First-principles data

[PBE] BaCuRuAs2 (I-4m2, No. 119): density of states within about 0.4 eV of the Fermi level = 0.771 states/eV per atom
[PBE] Ti3Pt2CuAl6 (Imm2), +3% biaxial strain in the (010) plane: density of states within about 0.4 eV of the Fermi level = 0.537 states/eV per atom
[PBE] Ti2NbVO8 (Pmmm, No. 47), +2% (100) biaxial strain, out-of-plane dimension fixed: density of states within about 0.4 eV of the Fermi level = 0.404 states/eV per atom, spin polarisation near the Fermi level = 63.00 %, largest spin moment on one atom = 1.301 μB
[LAK] ordered FeAs0.5Sb0.5 (Amm2, No. 38): density of states within about 0.4 eV of the Fermi level = 0.645 states/eV per atom, spin polarisation near the Fermi level = -38.13 %, largest spin moment on one atom = 2.334 μB
[r²SCAN] ordered ScTe0.5Se0.5 (P3m1, No. 156): density of states within about 0.4 eV of the Fermi level = 0.543 states/eV per atom
[PBEsol] Mg2CdAsP (Pmm2, No. 25), uniaxial ε_[010] = -3.6%, ε⊥ = 0 (remark: doubtful: the average over energy may be far from the value at the Fermi level itself, and can even change the other way): density of states within about 0.4 eV of the Fermi level = 0.143 states/eV per atom
[revTPSS] CsOs2O6 (Fd-3m): density of states within about 0.4 eV of the Fermi level = 0.624 states/eV per atom
[PBE] CeNO4 (Cmcm, No. 63), [100] axis strained uniaxially by +1.5% (remark: doubtful): density of states within about 0.4 eV of the Fermi level = 0.768 states/eV per atom, spin polarisation near the Fermi level = 83.48 %
[PBEsol] Fe5B2Si (I4/mcm, No. 140): density of states within about 0.4 eV of the Fermi level = 0.879 states/eV per atom, spin polarisation near the Fermi level = -41.26 %, largest spin moment on one atom = 2.081 μB
[LDA] cubic Mn3Ga (Fm-3m), spins alternating (110) planes: density of states within about 0.4 eV of the Fermi level = 1.375 states/eV per atom, largest spin moment on one atom = 1.476 μB [experimental value: Mn3Ga (I4/mmm): ordered moment 2 μB (powder, for Mn, neutron diffraction)]
[PBEsol] Mn3GaN (P4/mmm, No. 123), +3% (001) biaxial strain, out-of-plane dimension fixed (remark: not the ground state; doubtful: the cells may be in different spin or electronic states, so their differences needn't come from the stated change): density of states within about 0.4 eV of the Fermi level = 0.905 states/eV per atom, largest spin moment on one atom = 1.852 μB, energy relative to the unstrained cell = 23.91 meV/atom, mean in-plane stress, positive in tension = 10.38 GPa [experimental value: unstrained Mn3GaN (cubic, Pm-3m): ordered moment 2.34 μB (for Mn, 4.2 K)]
[LDA] cementite-type Co3C: density of states within about 0.4 eV of the Fermi level = 1.204 states/eV per atom, spin polarisation near the Fermi level = -44.04 %, largest spin moment on one atom = 0.942 μB
[r²SCAN] AgIn (C2/m): density of states within about 0.4 eV of the Fermi level = 0.317 states/eV per atom
[r²SCAN] VNbO4 (Pc), +1.6% biaxial strain in the (001) plane: density of states within about 0.4 eV of the Fermi level = 0.227 states/eV per atom, spin polarisation near the Fermi level = 92.10 %, largest spin moment on one atom = 1.735 μB
[r²SCAN] TiMo3S4Se4 (Pmm2, No. 25), +3% (010) biaxial strain, out-of-plane dimension fixed (remark: doubtful: the average over energy may be far from the value at the Fermi level itself, and can even change the other way): density of states within about 0.4 eV of the Fermi level = 0.303 states/eV per atom
[PW91] Nb6WC2N5 (P3m1, No. 156), ε_biax = +1% in the (0001) plane: density of states within about 0.4 eV of the Fermi level = 0.300 states/eV per atom
[PBEsol] PdSi4 (Ccce, No. 68): density of states within about 0.4 eV of the Fermi level = 0.229 states/eV per atom, highest zone-centre vibration of the computed cell = 387.5 cm⁻¹
[PBE+D3(BJ)] W3VS8 (Imm2), +1% uniaxial strain along [100], other dimensions held: density of states within about 0.4 eV of the Fermi level = 0.237 states/eV per atom, energy relative to the unstrained cell = 1.162 meV/atom, uniaxial stress, positive in tension = 2.300 GPa
[WC] La2NiIn5Ga5 (I-4m2, No. 119): density of states within about 0.4 eV of the Fermi level = 0.385 states/eV per atom
[RPBE] Co3S4 (Fd-3m, No. 227), ε_biax = +2.25% in the (001) plane: density of states within about 0.4 eV of the Fermi level = 0.763 states/eV per atom, energy relative to the unstrained cell = 8.267 meV/atom, mean in-plane stress, positive in tension = 3.637 GPa
[AM05] AuCu9Ga2 (P3m1), +1.6% biaxial strain in the (0001) plane (remark: doubtful): density of states within about 0.4 eV of the Fermi level = 0.318 states/eV per atom
[WC] Ir5B4 (P63/mmc), +3% biaxial strain in the (0001) plane: density of states within about 0.4 eV of the Fermi level = 0.407 states/eV per atom
[PBEsol] Ta3CN2 (Imm2, No. 44), ε_biax = +3% in the (001) plane: density of states within about 0.4 eV of the Fermi level = 0.233 states/eV per atom, energy relative to the unstrained cell = 37.77 meV/atom, mean in-plane stress, positive in tension = 16.74 GPa
[PBEsol] Fe3Co2Cu7 (P-4m2, No. 115), 16 GPa: density of states within about 0.4 eV of the Fermi level = 0.857 states/eV per atom, spin polarisation near the Fermi level = -59.95 %, largest spin moment on one atom = 2.491 μB